{"formula": "tetragonal CuBe2AlS4", "sg": "No. 82", "xc": "DFT-PBE", "volume [Å³ per atom]": 16.5}
{"formula": "trigonal Be4AlC2N", "sg": "No. 156", "xc": "DFT-r2SCAN", "formation energy [eV per atom]": -0.55}
{"formula": "monoclinic MnSnO4", "sg": "No. 14", "xc": "r2SCAN+U", "theoretical least direct gap [eV]": 1.42}
{"formula": "monoclinic UO2(OH)2·H2O", "sg": "No. 8", "xc": "r2SCAN+rVV10", "magnetic moment [μB per atom]": 0.00}
{"formula": "LiRhZnSb", "sg": "F-43m", "xc": "DFT-r2SCAN", "density [g/cm³]": 8.02, "cohesive energy [eV/atom]": 3.20, "states at Fermi level [per eV per atom]": 0.31}
{"formula": "tetragonal BC2P", "sg": "No. 122", "xc": "DFT-HSE06", "theoretical band gap [eV]": 2.43}
{"formula": "trigonal SrZn2P2", "sg": "No. 164", "xc": "evGW0 from PBE", "least direct gap by evGW0 [eV]": 1.86, "experiment": "smallest direct gap 1.89 eV (powder, diffuse reflectance)"}
{"formula": "VMoO5", "sg": "P4/n", "xc": "DFT-r2SCAN", "density [g/cm³]": 4.00, "energy above competing phases [meV/atom]": 2, "cohesive energy [eV/atom]": 5.82}
{"formula": "trigonal YAgCd2Te4", "sg": "No. 156", "xc": "r2SCAN+rVV10", "formation energy [eV per atom]": -0.77}
{"formula": "orthorhombic Pb2SiO3(TeO3)", "sg": "No. 26", "xc": "DFT-r2SCAN", "volume [Å³ per atom]": 18.2}
{"formula": "trigonal LiV2F6", "sg": "No. 163", "xc": "DFT-r2SCAN", "formation energy [eV per atom]": -3.22}
{"formula": "CoReF6", "sg": "R-3", "xc": "r2SCAN+U", "magnetic moment [μB per atom]": 0.00}
{"formula": "monoclinic Gd2NiGe2", "sg": "No. 12", "xc": "DFT-r2SCAN", "remark": "the magnetic order is undecided", "largest atomic moment [μB]": 7.26, "magnetisation [T]": 0.00, "size of the spin polarisation at Fermi level [%]": 0.0, "lead of parallel spins over the best other order [meV per magnetic atom]": -2}
{"formula": "NaCoF3", "sg": "R-3c", "xc": "r2SCAN+U", "largest atomic moment [μB]": 2.63, "magnetisation [T]": 0.00, "lead of parallel spins over the best other order [meV per magnetic atom]": -31, "experiment": "NaCoF3 (Pnma): ordered moment 3.4 μB (for Co, 4.2 K)"}
{"formula": "cubic Mn4Rh3Te4", "sg": "No. 215", "xc": "r2SCAN+rVV10", "theoretical band gap [eV]": 0.00}
{"formula": "monoclinic Li3Ni2O5", "sg": "No. 12", "xc": "DFT-r2SCAN", "magnetic moment [μB per atom]": 0.00}